Computed values

At the GGA-PBEsol level, a (110)-oriented tetragonal CsBrF surface (I4/mmm, no. 139) (9.1 Å thin film) shows an avg. NN distance r_NN of 2.571 angstrom, a height difference between the highest and lowest nuclei in the film of 6.253 angstrom and a min. internuclear distance of 2.406 angstrom. According to DFT-LDA, rhombohedral Cd2Zn3S3Se2 (R3m, no. 160) (remark: without LO-TO splitting) has a highest Γ-point phonon frequency of 339 cm-1. At the SevenNet-0 (machine-learned potential) level, a (101)-oriented tetragonal CuO surface (P42/mmc, no. 131) (5.1 Å thin film) shows a surface energy per unit area of 0.5 J m⁻². According to GGA-PBEsol, tetragonal SrCa2La (P4/mmm, no. 123) has an average volume per atom of 41 Å^3/atom. At the AM05 level, the (110) surface of TiWGe2Si2 (F222) (8.2 Å film) shows a density of states within about 0.2 eV of the Fermi energy of 0.597 states/eV per atom. At the PBE+D3 level, a (110)-oriented B1 MgO surface (10.5 Å thin film) shows an ionization potential of 4.7 eV. In experiments on MgO (Fm-3m), the ionisation energy is 6.7 eV (MIES). At the HSE level, P substituting for Se (5-fold site) in ThMnSe3 (Cmcm) (5.56% P) (remark: not the ground state) shows a net μ_spin per cell of 29 Bohr magnetons and a maximum local spin moment of 4.306 Bohr magnetons. At the MACE-MPA-0 (machine-learned potential) level, a neutral vacancy on the Si sublattice in hexagonal ordered Ge1.5Si1.5N4 (P-6, no. 174) (28-atom simulation cell, with respect to the elemental phases) shows a formation enthalpy of 11.4 eV. According to DFT-LDA, neutral interstitial O in rhombohedral CsCaH3 (R-3m, no. 166) (-1% biaxial strain in the (111) plane of the ordered structure, 45-atom supercell) has a largest displacement magnitude among host-lattice atoms of 1.074 angstrom. According to GGA-PBEsol, rhombohedral ZnSiN2 (R3m, no. 160) has an average electron effective mass of 0.23 m_0. According to DFT-LDA, Zr2Co2BiSb (P-4m2) (remark: doubtful: it includes the strain energy of another functional's geometry) has a mixing energy relative to ZrCoBi and ZrCoSb in the F-43m structure of 3.107 meV per atom. At the GGA-PBE level, C40 CrSi2 shows a calculated VBM–CBM gap of 0.3 eV. Experimentally, it has a band gap of 0.35 eV (C40 hexagonal, indirect). At the PBE+D3(BJ) level, an atomically thin sheet of hexagonal NbSe2 (P63/mmc, no. 194) (3L) shows an avg. NN distance r_NN of 2.592 angstrom, a separation of the outermost nuclei along the surface normal of 15.62 angstrom and a mean spacing of neighbouring layers of 6.117 angstrom. At the GGA-PBEsol level, a C dopant on a N site (site 1 of 4) in tetragonal Nb3Mo3N4 (P4mm, no. 99) (12.5% C doping) shows a density of states within about 0.4 eV of the Fermi energy of 0.379 states/eV per atom. According to HSEsol, a (11-20)-oriented rhombohedral InGa4As4Sb surface (R3m, no. 160) (8.3 Å thin film) has an ionization potential of 5.3 eV. At the LDA (VWN) level, an atomically thin sheet of rhombohedral CdCl2 (R-3m, no. 166) (2L) shows a calculated minimum vertical band gap of 3.503 eV. As measured, bulk CdCl2 (R-3m) has a band gap of 6.4 eV (single crystal, near-normal-incidence reflectance).